DFT results

formula; symmetry; system; method; remark; result; measured
delafossite ScCuO2; R-3m; germanium incorporated on the oxygen sublattice, 1 out of 14; WC; -; "calculated largest spacing between adjacent energy levels near the Fermi level 1.059 eV; calculated occupied-unoccupied gap 0.000 eV"; undoped ScCuO2 (3-layer polytype, R-3m): optical gap 3.88 eV (powder, UV-vis absorption spectra)
CaMn2I6; P-31m; selenium incorporated on the iodine sublattice, 1 out of 18; DD-PBE0; -; "calculated largest spacing between adjacent energy levels near the Fermi level 2.333 eV; total magnetic moment per cell 29 Bohr magnetons; max. atomic spin moment m_s 4.526 Bohr magnetons"; -
Y2GeCl2; -; bromine incorporated on the chlorine sublattice in a sheet, 1 out of 14; hybrid DFT (HSE06); -; "calculated largest spacing between adjacent energy levels near the Fermi level 0.605 eV; calculated occupied-unoccupied gap 0.605 eV"; -
ZnWO4; P2/c; -; r2SCAN+D3(BJ)-ATM; -; "calculated largest spacing between adjacent energy levels near the Fermi level 3.290 eV; calculated occupied-unoccupied gap 3.290 eV"; -
Pb3Cd3S5Se; P1; neutral vacant cadmium site (site 2 of 3), calculated in a cell of 24 atoms; hybrid DFT (HSE06); -; "calculated largest spacing between adjacent energy levels near the Fermi level 1.223 eV; calculated occupied-unoccupied gap 0.219 eV"; -
RbKSe5; Cm; neutral vacant rubidium site, calculated in a cell of 28 atoms; DFT (r2SCAN); -; "calculated largest spacing between adjacent energy levels near the Fermi level 1.151 eV; calculated occupied-unoccupied gap 0.000 eV"; -
antarcticite (CaH12O6Cl2); -; -; hybrid DFT (HSE06); -; "calculated largest spacing between adjacent energy levels near the Fermi level 6.381 eV; calculated occupied-unoccupied gap 6.381 eV"; -
Na2GaI3; Immm; bromine incorporated on the iodine sublattice (site 2 of 2), 1 out of 27; DFT-PBEsol; -; "calculated largest spacing between adjacent energy levels near the Fermi level 2.344 eV; calculated occupied-unoccupied gap 2.344 eV"; -
KAgCdSe2; P-1; Li substituting for Ag (site 2 of 2), 1 in 6; GW (G0W0 from r2SCAN); -; "calculated largest spacing between adjacent energy levels near the Fermi level 2.807 eV; calculated occupied-unoccupied gap 2.807 eV"; -
Ag4TiTe4; I-42m; antimony incorporated on the titanium sublattice, 1 out of 4; DFT-PBEsol; -; "calculated largest spacing between adjacent energy levels near the Fermi level 0.828 eV; calculated occupied-unoccupied gap 0.000 eV"; -
Cs2VBr6; Fm-3m; antimony incorporated on the vanadium sublattice, 1 out of 4; DFT (r2SCAN); -; "calculated largest spacing between adjacent energy levels near the Fermi level 0.883 eV; calculated occupied-unoccupied gap 0.000 eV"; -
InAlN2; Pmn21; neutral vacant indium site (site 1 of 2), calculated in a cell of 32 atoms; hybrid DFT (HSE06); -; "calculated largest spacing between adjacent energy levels near the Fermi level 0.970 eV; calculated occupied-unoccupied gap 0.970 eV; total magnetic moment per cell 3 Bohr magnetons; max. atomic spin moment m_s 0.561 Bohr magnetons"; Al0.5In0.5N (alloy, wurtzite, P63mc): optical gap 2.56 eV (film, sputtered on sapphire, degenerate n-type 10^20-10^21 cm-3, Burstein-Moss shifted)
Mg2Cd3ZnTe6; P-4m2; neutral vacant magnesium site, calculated in a cell of 24 atoms; r2SCAN+D4; doubtful: the moment doesn't fit the electron count, so bands are partly filled on this k-mesh; "calculated largest spacing between adjacent energy levels near the Fermi level 1.445 eV; calculated occupied-unoccupied gap 0.000 eV"; -
MgCdZnO3; C2/m; -; hybrid DFT (HSE06); -; "calculated largest spacing between adjacent energy levels near the Fermi level 2.235 eV; calculated occupied-unoccupied gap 2.235 eV"; -
La2BiFeO6; R3; neutral Bi-on-La antisite (site 2 of 2), 30-atom cell; hybrid DFT (HSE06); -; "calculated largest spacing between adjacent energy levels near the Fermi level 2.823 eV; calculated occupied-unoccupied gap 2.823 eV; total magnetic moment per cell 15 Bohr magnetons; max. atomic spin moment m_s 4.196 Bohr magnetons"; -
HfTi2GeO8; Pmm2; F substituting for O (site 6 of 8), 1 in 32; DFT-PBEsol; -; "calculated largest spacing between adjacent energy levels near the Fermi level 2.352 eV; calculated occupied-unoccupied gap 0.000 eV"; -
CdZnS2; P-4m2; -; GW (G0W0 from PBEsol); -; "calculated largest spacing between adjacent energy levels near the Fermi level 2.052 eV; calculated occupied-unoccupied gap 2.052 eV"; -
Mg2Cd3Te5; Cm; indium incorporated on the cadmium sublattice (site 1 of 3), 1 out of 9; hybrid DFT (HSE06); -; "calculated largest spacing between adjacent energy levels near the Fermi level 1.729 eV; calculated occupied-unoccupied gap 0.000 eV"; Cd0.6Mg0.4Te (alloy, F-43m): band gap 2.35 eV (film, 5 K)
WMo3S3Se5; Pm; tellurium incorporated on the selenium sublattice (site 4 of 5), 1 out of 10; DD-r2SCANH; -; "calculated largest spacing between adjacent energy levels near the Fermi level 1.222 eV; calculated occupied-unoccupied gap 1.222 eV"; -
SiC2N4; Pn-3m; Mo substituting for Si, 1 in 8; hybrid DFT (HSE06); doubtful; calculated largest spacing between adjacent energy levels near the Fermi level 2.268 eV; -
Mg2OS; Pmmn; polonium incorporated on the sulfur sublattice, 1 out of 8; DFT (LDA); -; "calculated largest spacing between adjacent energy levels near the Fermi level 2.422 eV; calculated occupied-unoccupied gap 2.422 eV"; -
MgCd5S6; R3; neutral interstitial fluorine atom, calculated in a cell of 24 atoms; TM; -; "calculated largest spacing between adjacent energy levels near the Fermi level 1.685 eV; calculated occupied-unoccupied gap 0.000 eV"; -
Ba2MnS3; Pnma; -; B3LYP; not the ground state; "calculated largest spacing between adjacent energy levels near the Fermi level 2.914 eV; calculated occupied-unoccupied gap 2.914 eV; max. atomic spin moment m_s 4.340 Bohr magnetons"; ordered moment 3.38 μB (orthorhombic Pnma, single crystal, for Mn, 4 K, single-crystal neutron diffraction)
Tl2InBiBr6; R3; -; hybrid DFT (HSE06); -; "calculated largest spacing between adjacent energy levels near the Fermi level 2.138 eV; calculated occupied-unoccupied gap 2.138 eV"; -